As measured, SnS2 (P-3m1) has a band gap of 2.21 eV (single crystal, grown by chemical vapor transport). According to HSE06@PBE, a (0 0 1)-oriented surface of SnS2 (stannic sulfide) (space group No. 227) (10.4 Å film) has a theoretical VBM–CBM gap of 1.78 eV.
When SnS1.25Se0.75 (alloy, P-3m1) is measured, the optical gap is 1.71 eV (300 K, piezoreflectance). According to HSE06@PBE, Sn4S5Se3 (space group No. 156) has a theoretical VBM–CBM gap of 1.60 eV.
At the r2SCAN+D3(BJ) level, a sheet of Bi2InSbTe6 (space group Pm) (1 layer) shows a theoretical VBM–CBM gap of 0.75 eV.
According to GGA-PBE, ZnBeO2 (space group No. 156) has a theoretical VBM–CBM gap of 2.18 eV.
When bulk GeO2 (rutile, P42/mnm) is measured, the band gap is 4.68 eV. At the GGA-PBEsol level, rutile germanium(IV) oxide(1 0 0) (11.1 Å film) shows a theoretical VBM–CBM gap of 1.98 eV.
Experiment gives SnSe (alpha phase monolayer, staggered black-phosphorus type, Pnma) a band gap of 2.12 eV (monolayer, film, 4.2 K, scanning tunneling spectroscopy). At the HSE06@PBE level, a free-standing 2D crystal of α-stannous selenide (4 layers) shows a theoretical VBM–CBM gap of 1.12 eV.
According to HSE06@PBE, SnGeSi2O8 (space group No. 5) has a theoretical VBM–CBM gap of 5.28 eV.
At the r²SCAN level, AlGa2P2As(11-20) (space group No. 156) (3.9 Å film) shows a theoretical VBM–CBM gap of 2.23 eV.
According to r²SCAN, SnSi3(11-20) (space group No. 156) (6.1 Å film, hydrogen-capped) has a theoretical VBM–CBM gap of 2.27 eV.
When Na2MoO4 (Fd-3m) is measured, the optical gap is 4.57 eV (absorption edge from [F(R)hv]^2 plot, UV-Vis diffuse reflectance). According to r²SCAN, Na2MoO4 (space group Fd-3m) has a theoretical VBM–CBM gap of 4.86 eV.
When bulk Bi2Te1.5S1.5 (alloy, R-3m) is measured, the band gap is 0.2 eV (ARPES at 10-80 K). At the HSE level, Bi4S3Te3(0 1 0) (space group No. 8) (8.4 Å film) shows a theoretical VBM–CBM gap of 1.47 eV.
At the HSE level, PdPtSe4 (space group No. 14) shows a theoretical VBM–CBM gap of 0.80 eV.
At the GGA-PBE level, VHf2C3(1 0 0) (space group No. 12) (6.8 Å film) shows a theoretical VBM–CBM gap of 0.00 eV.
At the GGA-PBE level, CoAl3(1 1 1) (space group No. 221) (4.3 Å film) shows a theoretical VBM–CBM gap of 0.00 eV.
At the GGA-PBEsol level, the (10-10) surface of Co3Cu3Al2 (space group R-3m) (5.8 Å film) shows a theoretical VBM–CBM gap of 0.00 eV.
At the GGA-PBE level, the (110) surface of YPtBi (space group F-43m) (7.2 Å film) shows a theoretical VBM–CBM gap of 0.00 eV.
At the WC level, Ge3Sn(1 1 0) (space group No. 12) (8.0 Å film, hydrogen-capped) shows a theoretical VBM–CBM gap of 1.13 eV.
According to HSE06@PBE, MgCdZn2O4 (space group Pm) has a theoretical VBM–CBM gap of 2.25 eV.
As measured, bulk PbF2 (CaF2 type, Fm-3m) has a band gap of 5.0 eV (approximate). According to HSE, orthorhombic plumbous fluoride(0 0 1) (11.5 Å film) has a theoretical VBM–CBM gap of 5.67 eV.
When bulk PtGe2 (Pnnm) is measured, the band gap is 0 eV (metallic, no gap). At the revPBE level, a (0 1 0)-oriented surface of PtGe2 (platinum digermanide) (space group No. 58) (12.4 Å film) shows a theoretical VBM–CBM gap of 0.00 eV.
According to PBE0, orthorhombic barium dihydride(0 1 0) (6.2 Å film) has a theoretical VBM–CBM gap of 3.96 eV.
According to PW91, Tl3AsSeS2 (space group No. 8) has a theoretical VBM–CBM gap of 0.76 eV.
At the LDA level, Sn7Si (space group No. 121) shows a theoretical VBM–CBM gap of 0.00 eV.
Experiment gives SnO (P4/nmm) an optical gap of 4.2 eV (nanostructure, 1 layer, electron energy-loss onset). According to LDA (VWN), a free-standing 2D crystal of α-tin(II) oxide (space group No. 129) (3 layers) has a theoretical VBM–CBM gap of 0.50 eV.